## α-Ta₂C, at 6 GPa
PBEsol results
density of electronic states g(E) within roughly 0.2 eV on either side of the Fermi level: 0.229 states/eV per atom
mean carrier speed at the Fermi energy: 4.417 10⁵ m/s
isotropically averaged Drude plasma energy: 3.653 eV
in-plane Drude plasma frequency: 3.529 eV
bulk resistivity × MFP, directional mean: 22.29 10⁻¹⁶ Ω m²
in-plane ρ0 × λ (⊥ c): 23.81 10⁻¹⁶ Ω m²

## PtYSb (#216), at 1 GPa
LDA results
mean atomic volume: 22.5 Å³/atom
experiment: PtYSb (F-43m) at ambient pressure: volume 23.05 Å³/atom (diffraction)

## LaRbO₂ (#166), at 5 GPa
PBEsol results
lattice parameter along the a axis: 3.657 Å
unit-cell parameter c: 18.79 Å
volumetric mass density: 5.870 g cm⁻³
mean nearest-neighbour (NN) spacing: 2.531 Å
minimum first-shell distance around O: 2.415 Å
first-shell O bond distance (max.): 2.415 Å
experiment: LaRbO2 (R-3m) at ambient pressure: a = 3.739, c = 19.64 Å (diffraction)

## half-Heusler ScPdSb (F-43m), at 3 GPa
LDA results
calculated Eg: 0.33 eV
experiment: ScPdSb (F-43m) at ambient pressure: band gap 0.23 eV

## Hg₂TeS (#115)
LDA results
mean atomic volume: 29.1 Å³/atom

## TiTaCu2 (P4/mmm)
PET-OMat-S (machine-learned potential) results
elastic constant C44: 78.61 GPa
isotropic Poisson ratio (VRH): 0.383

## Ga₂Al (#225)
PBE results
remark: doubtful
density of electronic states g(E) within roughly 0.2 eV on either side of the Fermi level: 0.416 states/eV per atom
mean carrier speed at the Fermi energy: 12.21 10⁵ m/s

## cubic CdSe (#216)
PBEsol results
calculated Eg: 0.48 eV
experiment: band gap 1.7 eV (zincblende, 300 K)

## fergusonite LaNbO4 (C2/c), at 4 GPa
PET-OMAD-S (machine-learned potential) results
G_VRH: 38.11 GPa
E_Hill: 103.0 GPa
isotropic Poisson ratio (VRH): 0.351
polycrystalline longitudinal sound velocity: 5.232 km s⁻¹
speed of sound (shear waves, polycrystal): 2.503 km s⁻¹
θD from the mean sound velocity: 352.3 K

## cubic Li₃Sb, uniaxial [111] strain of +0.5%
PBEsol results
calculated direct band gap: 2.349 eV
experiment: Li3Sb (Fm-3m): smallest direct gap 3.1 eV (film, optical)

## AlScN₂ (#115), ε_biax = +1% in the (001) plane
HSE03 results
calculated Eg: 3.13 eV

## Al₂HgTe₄ (#82)
PET-MAD-S 1.6 (machine-learned potential) results
elastic constant C44: 25.98 GPa
isotropic Poisson ratio (VRH): 0.256
polycrystalline longitudinal sound velocity: 3.127 km s⁻¹
speed of sound (shear waves, polycrystal): 1.790 km s⁻¹
θD from the mean sound velocity: 184.8 K

## PbAu₃ (#221), at the lattice parameters of Pd₃Pb
PBEsol results
remark: doubtful
mean carrier speed at the Fermi energy: 8.844 10⁵ m/s

## Li3P (Fm-3m)
SevenNet-l3i5 (machine-learned potential) results
mean atomic volume: 13.1 Å³/atom
experiment: Li3P (P63/mmc): volume 14.63 Å³/atom (167 K, diffraction)

## MoRu (#166)
PBEsol results
in-plane ρ0 × λ (⊥ c): 4.122 10⁻¹⁶ Ω m²
bulk resistivity × MFP, c direction: 6.109 10⁻¹⁶ Ω m²

## Mg₂GeO₄ (#227), ε_biax = +0.75% in the (001) plane
PBEsol results
lowest optical-branch frequency at the BZ center (negative for an imaginary mode): 197.2 1/cm
lattice thermal conductivity (κxx + κyy + κzz)/3 at 300 K: 29.31 W m-1 K-1
κph(300 K) perpendicular to the c axis: 28.97 W m-1 K-1
lattice thermal conductivity parallel to c (300 K): 29.97 W m-1 K-1
directionally averaged lattice thermal conductivity at 300 K without isotope scattering: 30.45 W m-1 K-1

## NbTaC₂ (#123)
r²SCAN results
in-plane ρ0 × λ (⊥ c): 7.290 10⁻¹⁶ Ω m²
bulk resistivity × MFP, c direction: 7.152 10⁻¹⁶ Ω m²

## wurtzite BN, -3.6% equibiaxial strain in (101̄0), other strain components zero
GW (G0W0@PBE) results
calculated direct band gap: 9.971 eV
experiment: BN (hexagonal (layered), P63/mmc): smallest direct gap 6.42 eV (film, 300 K, photocurrent excitation spectroscopy)

## fluorite CaF₂
GW (G0W0@PBEsol) results
calculated Eg: 10.64 eV
experiment: band gap 12.0 eV (298 K)

## rutile SnO₂ (#136), +4.5% equibiaxial strain in (001), other strain components zero
HSE06@PBE results
calculated Eg: 1.95 eV
experiment: SnO2 (P42/mnm): band gap 3.6 eV (n-type)

## CuAu-type GaInP₂, ε_biax = -1% in the (001) plane
PBEsol results
calculated Eg: 0.93 eV
experiment: unstrained GaInP2 (phase not stated): band gap 1.8 eV

## AlB2-type LuB₂ (#191)
PBEsol results
lowest optical-branch frequency at the BZ center (negative for an imaginary mode): 362.9 1/cm
ab-plane electron-phonon resistivity at 300 K: 9.172 micro-ohm cm
c-axis resistivity due to electron-phonon scattering at 300 K: 10.39 micro-ohm cm
λ: 0.356
electronic MFP λe (T = 300 K): 11.74 nm

## scheelite-type MoBaO₄ (#88), at 3 GPa
HSE06@PBE results
calculated direct band gap: 5.871 eV
experiment: MoBaO4 (scheelite, I41/a) at ambient pressure: optical gap 4.5 eV (powder, ball-milled 5 h at 500 rpm, crystallite size 24 nm, UV-Vis absorption)

## NbTi₃CN₃ (#99)
PBEsol results
remark: without LO-TO splitting
highest Γ-point phonon frequency: 674 1/cm